DFT results

At the DFT (r2SCAN) level, tetragonal BaMgSi [P4/nmm] shows a cell parameter a of 4.649 Å and a c of 7.866 Å. Measurements on it find a = 4.61, c = 7.87 Å (diffraction). According to r2SCAN+rVV10, rock salt Al0.67Sc0.33N with Ge on 12.5% of the cation sites and compensating vacancies on 4.17% of the cation sites (stress-free, one quasi-random Al24Sc16Ge6N48 cell) (remark: not checked against measurements) has an a-axis lattice constant of 4.230 Å.